With PBEsol, we obtain for the (100) face of Co-Cu compound CoCu4 in C2/m (14.6 Å thick layer) a magnetic moment of 0.29 Bohr magnetons per atom.
Calculations on the (0001) face of Cr-Sn compound CrSn2 in P6422 (9.9 Å thick layer) with LDA yield a magnetic moment of 0.83 Bohr magnetons per atom.
With r2SCAN, we obtain for Mn3Fe4 in R-3m a magnetic moment of 1.76 Bohr magnetons per atom.
Calculations on the Ir-Rh-Co compound Ir2RhCo9 in P-62m with revPBE yield a magnetic moment of 1.39 Bohr magnetons per atom.
Calculations on a film, in (100) orientation, of Ni-Mn-Ga compound Ni2MnGa (~8 Å thick ({110} of the parent tetragonal lattice), outermost Mn replaced by Sc) with PBEsol yield a magnetic moment of 0.46 Bohr magnetons per atom.
Calculations on the (110) surface of B2 FeRh in Pm-3m (17.0 Å film) with PBE yield a magnetic moment of 2.12 Bohr magnetons per atom.
With PBE, we obtain for the Co-Ni-Pd compound CoNiPd2 in Pmm2 a magnetic moment of 0.79 Bohr magnetons per atom.
With PBE, we obtain for the Co-Mn compound CoMn in Pm-3m a magnetic moment of 1.99 Bohr magnetons per atom.
Calculations on the (010) face of niobium manganese phosphide NbMnP in Pnma (7.2 Å thick layer) with PBE yield a magnetic moment of 0.41 Bohr magnetons per atom.
With PBEsol, we obtain for the Co-Pt-Cu compound CoPtCu5 in Cm a magnetic moment of 0.24 Bohr magnetons per atom.
With rev-vdW-DF2, we obtain for an isolated sheet of Cr2Se2Te in R3m (1 monolayer) a magnetic moment of 1.20 Bohr magnetons per atom.
With BLYP, we obtain for L12 FeNi3 in Pm-3m a magnetic moment of 1.15 Bohr magnetons per atom. In experiments on it, the saturation moment per atom is 1.183 μB (magnetic induction).
Calculations on Fe2STe in P21/m with LDA yield a magnetic moment of 0.25 Bohr magnetons per atom.
With PBE, we obtain for the tantalum vanadium carbide TaV2C3 in P-62c a magnetic moment of 0.32 Bohr magnetons per atom.
Calculations on the manganese iron telluride MnFeTe2 in P-3m1 with PBE yield a magnetic moment of 1.25 Bohr magnetons per atom.
Calculations on the (110) face of Fe-Pt-Ni compound FePtNi2 in Pmmm (8.3 Å thick layer) with LDA yield a magnetic moment of 1.07 Bohr magnetons per atom.